compound & symmetry & system & theory & remark & bulk modulus [GPa] & measured \\
\hline
Pd3Cd3As2 & Pm & - & PET-OMAD-S (machine-learned potential) & doubtful: it relaxed to a cell whose proportions differ from the given one's by over 8% & 97 & - \\
InCuSc$_2$O$_4$ & P-6m2, No. 187 & - & r2SCAN & - & 138 & - \\
GaIn$_2$N$_3$ & P-3m1, No. 164 & - & PET-OMAD-S (machine-learned potential) & - & 181 & - \\
nickel monosilicide & Pmmn, No. 59 & - & optB88-vdW & - & 148 & bulk modulus = 162 GPa (powder, 300 K, diamond anvil cell XRD to 44 GPa) \\
zinc telluride & P6$_4$22, No. 181 & - & PBE & - & 48 & ZnTe (zinc blende (ZnTe-I), F-43m): bulk modulus = 50.6 GPa (powder, high-pressure XRD) \\
lithium hydroxide & R3m, No. 160 & - & PBE+D3(BJ) & - & 52 & LiOH (P4/nmm): bulk modulus = 11.4 GPa (neutron powder diffraction) \\
YSc$_2$InN$_4$ & I4/mmm, No. 139 & - & MACE-MPA-0 (machine-learned potential) & - & 185 & - \\
Hf3Si3N8 & C2 & - & MACE-MPA-0+D3(BJ) (machine-learned potential) & - & 175 & - \\
Cs$_4$TlF$_5$ & C2/m, No. 12 & - & SevenNet-l3i5 (machine-learned potential) & - & 21 & - \\
SrCdSnH2 & P3m1 & - & vdW-DF-cx & - & 45 & - \\
Hf2TiNbO8 & Cm & - & CHGNet 0.3.0 (machine-learned potential) & - & 133 & - \\
LiMg$_2$Zn & Fm-3m, No. 225 & - & vdW-DF-C09 & - & 51 & - \\
lithium arsenide & Pm-3m, No. 221 & - & PBEsol & doubtful & 36 & - \\
SnGe2C & P-6m2 & - & PET-OMAD-S (machine-learned potential) & - & 88 & - \\
Co & Fm-3m & - & revPBE & - & 198 & bulk modulus = 182 GPa (300 K) \\
BiSb$_3$Se$_3$Te$_3$ & R3m, No. 160 & - & MACE-MPA-0+D3(BJ) (machine-learned potential) & - & 34 & - \\
Hg2SSe & P3m1 & - & WC & - & 55 & - \\
GeScInTe$_4$ & R3m, No. 160 & - & LDA & - & 40 & - \\
SrSnPCl & R3m, No. 160 & - & PBEsol & - & 24 & - \\
B3 zirconium carbide & - & - & PBEsol & - & 154 & ZrC (Fm-3m): bulk modulus = 220 GPa (single crystal, 298 K) \\
HfSiC$_2$ & P3m1, No. 156 & - & PET-OMat-S (machine-learned potential) & - & 162 & - \\
CdPt3 & Pm-3m & on the lattice of MnPt3 & MACE-MPA-0 (machine-learned potential) & - & 271 & - \\
perovskite potassium magnesium fluoride & - & - & WC & - & 71 & bulk modulus = 75.6 GPa (298 K, ultrasonic pulse superposition) \\
Ba$_2$HgTeO$_6$ & Fm-3m, No. 225 & - & PET-OMat-S (machine-learned potential) & - & 103 & - \\